Cd₂LiSbI₂ (No. 119) by DFT-HSE06 → theoretical lowest direct bandgap 1.91 eV
Au₂Ra₃ (No. 127) by anisotropic Eliashberg theory in PBEsol → superconducting transition temperature from anisotropic Eliashberg theory 0.0 K
Nb₂CsHO₅ (No. 44), NM calculation by DFT-r2SCAN → formation energy from the elements -2.42 eV atom⁻¹
SrTl2In (P4/mmm) by DFT-r2SCAN → mean atomic volume 29.6 Å^3/atom
Cd₂BaGe₂ (No. 139) by phonons alone in r2SCAN, at 300 K → mean free path of conduction electrons at 300 K with the r2SCAN meta-GGA 8.6 nm
rhombohedral KIO₃ by r2SCAN+rVV10 → mean atomic volume 17.2 Å^3/atom; vs experiment: KIO3 (P1): volume 17.78 Å³/atom (diffraction)
Sn₂PtNiMg₂ (No. 115) by DFT-r2SCAN → total magnetic moment per atom 0.00 μB/atom
NiCaNa₃Ge (No. 129) by DFT-r2SCAN → formation energy from the elements -0.27 eV atom⁻¹
monoclinic ZrNa₂Cl₆ by DFT-HSE06 → theoretical energy band gap 4.89 eV
LiSrH2F (P4/mmm) by DFT-r2SCAN → formation energy from the elements -1.63 eV atom⁻¹
SnZn₂SiSb₄ (No. 82) by DFT-r2SCAN → density ρ 5.39 g/cm^3
TaOBr3 (Immm) by the Bethe-Salpeter equation (on r2SCAN's bands) → BSE binding energy of the lowest singlet exciton 0.796 eV, first bright exciton energy above S_1 160 meV, total oscillator strength per unit volume of the lowest-energy bright exciton 0.84 per nm³, oscillator strength of the first bright exciton along its strongest polarization direction 2.5 per nm³, singlet–triplet exchange splitting of the lowest exciton 513.9 meV
Si₂ON₂ (No. 15) by DFT-r2SCAN → mean atomic volume 8.0 Å^3/atom; vs experiment: Si2ON2 (Cmc21): volume 11.70 Å³/atom (diffraction)
In2MoS2 (P3m1), wavelength: 633, thickness: 10 by r2SCAN+rVV10, for the best-conducting or the mean polarisation (remark: above a zero of ε1 at 2.64 eV that is too damped to count) → lowest plasmon energy for the electric field along the most conductive direction or averaged over directions 9.20 eV
ordered Na₀.₅Li₂.₅Sn (No. 160) by DFT-r2SCAN → energy width ΔE of the transparent range above the lowest plasmon resonance 0.00 eV, bandwidth of hyperbolic dispersion 0.00 eV, C* value in CIELAB colour space 49, L* 45, a* value 28, CIELAB yellow-blue coordinate b* -40
NbAcO₄ (No. 88) by DFT-HSE06 → theoretical lowest direct bandgap 6.07 eV